Computed values

r²SCAN run on CoSc2 [I4/mcm] finished: cell volume per atom = 18.7 Å^3/atom; vs experiment: volume = 19.04 Å³/atom (diffraction)
r²SCAN run on low-temperature Al11Mn4, (110) surface plane finished: vacuum work function = 4.02 eV
r2SCAN+U run on Na2BaMnV2O8 [P-3] finished: calculated band gap = 2.74 eV
r²SCAN run on Zr2Ni4Zn3 [C2/m] finished: shear elastic modulus = 63 GPa, Young's modulus = 167 GPa
a hydrogen-like model (on r2SCAN+rVV10's band mass) run on ordered InAs0.75P0.25 [Pmm2], Se(As) (remark: a hydrogen-like estimate) finished: donor level below the CBM (HSE06) = 0.00 eV, HSE06 depth of the defect's deepest level from the nearer band edge = 0.00 eV
r²SCAN run on Al6C3N2 [R-3m], (10-11) surface plane finished: ΔE_ads of undissociated H2 at the r²SCAN level = -0.08 eV
r2SCAN+rVV10 run on PrRhBr [P-3m1] finished: E_form = -1.33 eV/atom
HSE06+D3 run on TaCu3TeSe2S [Cm] finished: cell volume per atom = 21.9 Å^3/atom